DFT results

rMS-RPBEl predicts that cubic CaZrF6 (Fm-3m, #225) (under biaxial strain of +1.6% in the (001) plane) has an energy relative to the unstrained cell of 3.445 meV/atom and a mean in-plane stress, positive in tension of 1.973 GPa.

r2SCAN predicts that K3Ta2NbO9 (P-3m1) (remark: without LO-TO splitting) has a highest zone-center phonon frequency of 903 cm-1.

PBEsol on HSE06 bands with spin–orbit coupling gives tetragonal Cd2SeTe (P-4m2, #115) (uniaxial strain ∥ [001]: -1.5%) an electron mobility at 300 K (mean over directions) of 972.8 cm²/(V s), an electron mobility at 300 K (along the stress) of 995.4 cm²/(V s), an electron mobility at 300 K (across the stress, on average) of 961.5 cm²/(V s), a hole mobility at 300 K (mean over directions) of 66.72 cm²/(V s), a hole mobility at 300 K (along the stress) of 57.59 cm²/(V s) and a hole mobility at 300 K (across the stress, on average) of 71.29 cm²/(V s).

SOGGA gives InGa2AlAs4 (Pmm2) (+1.6% biaxial strain in the (100) plane) a calculated band gap of 0.27 eV.

MS1 gives orthorhombic MnFe2Pb3 (Cmmm, #65) a density of states within about 0.2 eV of the Fermi level of 0.455 states/eV per atom, a spin polarisation near the Fermi level of 5.01 % and a largest spin moment on one atom of 3.688 μB.

PBEsol predicts that orthorhombic BaY2O4 (Cmcm, #63) has a calculated band gap of 2.84 eV.

vdW-DF gives rhombohedral KHF2 (R-3m, #166) a calculated band gap of 6.27 eV.

LDA predicts that monoclinic Ga4Te3Se (Pm, #6) (shear strain of +4.5% between the [100] and [010] directions) (remark: without LO-TO splitting) has a highest zone-center phonon frequency of 292 cm-1.

MACE-MPA-0 (machine-learned potential) gives rhombohedral Pb5STe4 (R-3m, #166) an elastic constant C44 of 30.48 GPa, a Poisson's ratio (Hill average) of 0.275, a longitudinal speed of sound in a polycrystal of 2.940 km/s, a transverse speed of sound in a polycrystal of 1.637 km/s and an elastic Debye temperature of 168.0 K.

HSE06 gives rhombohedral MgCd3S2Se2 (R-3m, #166) a calculated smallest direct gap of 1.193 eV.

HSE06 gives CuAl2-type Zr2Fe a volume of 18.5 Å³/atom. Measurements on it find a volume of 19.01 Å³/atom (diffraction).

r2SCAN predicts that BaSe2Te (Cc) (remark: doubtful: it relaxed to a cell whose proportions differ from the given one's by over 8%) has a bulk modulus of 19 GPa.